{"compound": "cubic Cs2TlBiF6", "space_group": "Fm-3m, cubic", "method": "r²SCAN", "volume [Å³/atom]": 23.5, "experiment": "volume = 23.01 Å³/atom (diffraction)"}
{"compound": "monoclinic Cs2NbF6", "space_group": "C2/m, monoclinic", "method": "r²SCAN", "volume [Å³/atom]": 19.2, "experiment": "Cs2NbF6 (P-3m1): volume = 19.50 Å³/atom (293 K, diffraction)"}